Crystal	Space group	Case	experimental value	Theory	Remark	Result
ZnCd3O4	P-43m	Mg substituting for Zn, 1 in 4	-	PBE+D3(BJ)	-	substitutional energy -2.5 eV
BaSrIn2O5 (barium strontium indium oxide)	Cm	-	-	GGA-PBE	-	effective mass of electrons 0.27 m_e
Zr2PdZn	P4/mmm	(110) surface, 4.8 Å film	-	GGA-PBEsol	-	work function Φ 4.4 eV
2H-zinc sulfide	-	-	volume = 19.81 Å³/atom (diffraction)	GGA-PBE	-	cell volume per atom 21 Å³ per atom
B2 MnPd	Pm-3m	-	-	DFT-LDA	not the ground state	magnetic moment per atom 2.1 μB/atom
ordered ZnS0.6Se0.4	Cm	-	-	HSE06@PBE	-	computed widest DOS gap near the Fermi level EF 2.664 eV; computed energy gap between occupied and unoccupied states 2.664 eV
indium monosulfide	P63/mmc	atomically thin sheet, 1 layer	-	PBE+D3(BJ)	-	energy of cleavage 0.3 J/m2
RhIrO4 (rhodium iridium oxide)	Cmmm	(100) surface, 9.6 Å film	-	r²SCAN	-	work function Φ 6.5 eV
ordered ZnS0.5Se0.5	R3m	(11-20) surface, 7.8 Å film	-	TPSS	-	IP 5.9 eV
intermetallic CoCuAl2	Pmn21	-	-	PET-OMat-S (machine-learned potential)	without LO-TO splitting	highest phonon wavenumber at q = 0 (without LO–TO splitting) 370 1/cm
ordered Hf0.5Zr0.5O2	I41/a	-	-	GGA-PBEsol	-	cell volume per atom 11 Å³ per atom
silicon-II	-	-	-	r²SCAN	-	lattice constant a 4.791 Å; unit-cell edge length c 2.661 Å
Ni2Al5	R-3m	(11-20) surface, 7.0 Å film	-	revPBE	doubtful	mean density of states in a window of roughly ±0.2 eV centred on EF 0.510 states/eV per atom
Ge11Si4C	Pm	-	-	GGA-PBEsol	-	mean density of states in a window of roughly ±0.4 eV centred on EF 0.087 states/eV per atom
ordered Sc0.6Al0.4N	Immm	(001) surface, 15.2 Å film	-	SCAN	-	computed band gap Eg 1.0 eV
3R-MoSSe	-	atomically thin sheet, 3 layers	-	HSE06@PBE	doubtful	IP 3.9 eV
HfZr2Se6 (hafnium zirconium selenide)	P-31m	atomically thin sheet, 2 layers	-	r2SCAN+rVV10	-	E_vac − E_CBM 5.2 eV
In3PAsSb	P3m1	-	-	SevenNet-0 (machine-learned potential)	-	bulk modulus B0 39 GPa
CsRbZrCl6 (cesium rubidium zirconium chloride)	F-43m	neutral Vac_Rb, 36-atom cell, from the pure elements	-	GGA-PBE	-	formation energy 5.2 eV
ordered CdS0.4Se0.2Te0.4	Cm	Cl_S (site 2 of 2), 1 in 6	-	PET-OMat-S (machine-learned potential)	-	substitutional energy -0.3 eV
B3C6PN2	P1	-	-	GGA-PBEsol	-	calculated density 3.428 g cm⁻³; nearest-neighbor distance averaged over all atoms 1.586 Å; lattice constant a 3.741 Å; unit-cell edge length b 4.590 Å; unit-cell edge length c 5.322 Å; mean bond length at the N site for 4-fold coordination 1.588 Å
TaRe2	I4/mmm	-	-	GGA-PBEsol	-	lattice constant a 3.148 Å; unit-cell edge length c 9.410 Å
BiSbSe2Te	-	S substituting for Se (next to 1 Bi and 2 Sb) in a sheet, 1 in 8	-	PBE+D3(BJ)	doubtful	E_vac − E_CBM 4.7 eV
intermetallic CrSn2	-	slab cut parallel to the (0001) plane, about 7 Å thick	-	GGA-PBEsol	-	lattice constant a 5.248 Å; unit-cell edge length b 9.090 Å; nearest-neighbor distance averaged over all atoms 2.820 Å; vertical height h between the lowest and highest atoms 5.255 Å
tantalum	Im-3m	neutral C_i, 32-atom cell	-	GGA-PBE	-	mean density of states in a window of roughly ±0.4 eV centred on EF 1.103 states/eV per atom
Al2In2Sb3N	Cmm2	-	-	DFT-LDA	-	cell volume per atom 25 Å³ per atom
HfZr2Ni3Al3	Amm2	-	-	GGA-PBE	doubtful: it includes the strain energy of another functional's geometry	E_f -0.6 eV/atom
ordered W0.5Mo0.5O3	Cmm2	-	-	GGA-PBEsol	-	E_f -2.1 eV/atom
ordered GaAl0.5In0.5AsBi	Pm	-	-	r²SCAN	doubtful: it includes the strain energy of another functional's geometry	E_f -0.2 eV/atom
intermetallic Rb3Bi	P63/mmc	(0001) surface, 5.8 Å film	-	revPBE+D3(BJ)	-	IP 2.0 eV
HfSn2	P6222	-	-	r²SCAN	-	mean density of states in a window of roughly ±0.2 eV centred on EF 0.376 states/eV per atom
ordered ZnS0.8Te0.2	I-4m2	(100) surface, 7.8 Å film	-	GGA-PBEsol	doubtful: the cells may differ in a second way, such as a distortion that only some of them made, so their differences needn't come from the stated change	surface energy σ 0.4 J/m2